In the lab, LuO4P (I41/amd) shows a band gap of 8.3 eV.
Q: What does vdW-DF3-opt2 give for zircon-type LuO₄P in I4₁/amd, No. 141?
A: The calculated lowest direct bandgap is 5.93 eV.

As measured, GaMnRu2 (Fm-3m) has a = 5.992 Å (L21, 298 K).
Q: What does GGA-PBEsol give for Heusler GaMnRu₂ in Fm-3m, No. 225?
A: The unit-cell parameter a is 5.914 Å.

In the lab, Cl3Y (C2/m) shows a = 6.92, b = 11.94, c = 6.44 Å (diffraction, on the paper's own axes).
Task: estimate the rVV10 result for monoclinic Cl₃Y in C2/m, No. 12.
Answer: unit-cell parameter a 6.864 Å, b 11.908 Å, unit cell dimension c 6.279 Å and unit-cell angle β 111.39 °

Task: estimate the B3LYP result for tetragonal CsO₂ in I4/mmm, No. 139 (remark: in its own antiferromagnetic order).
Answer: net magnetization 0.00 μB per atom

Q: What does r2SCANh give for tetragonal Ge₃Ta₅ in I4/mcm, No. 140?
A: The volume is 16.4 Å^3/atom.

Task: estimate the revPBE result for Fe2Mo3O8 in P63mc.
Answer: enthalpy of formation -1.50 eV/atom

Q: What does r2SCAN+rVV10 give for hexagonal Si₃Ti₅?
A: The cohesive energy E_coh is 5.70 eV/atom.

In experiments on GdIr2 (Fd-3m), a = 7.55 Å (C15 Cu2Mg type).
Task: estimate the r2SCAN+D4 result for C15 GdIr₂.
Answer: unit-cell parameter a 7.543 Å

Q: What does revPBE+D3 give for tetragonal InLa₄S₉Sb in P4₁2₁2, No. 92?
A: The enthalpy of formation is -1.74 eV/atom.

Task: estimate the revPBE result for α-Cl₉Cs₃Sb₂ in P321, No. 150.
Answer: enthalpy of formation -1.42 eV/atom

Q: What does HISS give for orthorhombic B₃NO₁₀Pb₃ in Pnma, No. 62 (on the r2SCAN structure)?
A: The calculated energy gap is 5.02 eV.

As measured, CNb2Sn (P63/mmc) has a = 3.227, c = 13.874 Å (synchrotron powder X-ray diffraction).
Task: estimate the HSE06+D3 result for CNb₂Sn MAX phase in P6₃/mmc, No. 194.
Answer: unit-cell parameter a 3.195 Å and unit cell dimension c 13.566 Å

Experimentally, YbP (Fm-3m) has a C11 of 270.3 GPa (NaCl structure, single crystal, Brillouin scattering) and a C12 of 150.4 GPa (NaCl structure, single crystal, Brillouin scattering).
Task: estimate the revPBE+D3 result for YbP in Fm-3m.
Answer: isotropic shear modulus 45.3 GPa, polycrystalline Young's modulus E 113 GPa, Poisson's ratio (polycrystalline average) 0.243, stiffness matrix element C11 205 GPa, stiffness matrix element C12 7.0 GPa and stiffness matrix element C13 7.0 GPa

As measured, Bi2O3 (P21/c) has a volume of 16.51 Å³/atom (diffraction).
Task: estimate the PET-OMat (a learned potential that was trained on PBE), at its own relaxed structure and not DFT's result for α-Bi₂O₃ in P2₁/c, No. 14.
Answer: volume 17.1 Å^3/atom

Q: What does revPBE+D3 give for rhombohedral CrO₆Sc₃ in R-3, No. 148?
A: The spin contribution to the Cr magnetic moment is 2.38 μB.

Measurements on B2Tb (P6/mmm) find a volume of 12.20 Å³/atom (diffraction).
Q: What does HSEsol give for AlB2-type B₂Tb?
A: The volume is 12.0 Å^3/atom.